Compound & Space group & Case & Theory & Cell volume per atom [A^3/atom] & measured \\
\hline
YScAlInN₄ & Cm & -2.4% strain applied along the [001] axis & PBE & 12.1 & - \\
SnAl₂HfO₆ & P4/mmm & - & PBE & 10.3 & - \\
SiC & Pmm2 & +2.4% isotropic strain within the (010) plane & SevenNet-0 (machine-learned potential) & 11.1 & unstrained SiC (R3m): volume = 10.33 Å³/atom (diffraction) \\
InGaO₃ & C2/m & - & PBEsol & 11.6 & InGaO3 (P63/mmc): volume = 11.42 Å³/atom (diffraction) \\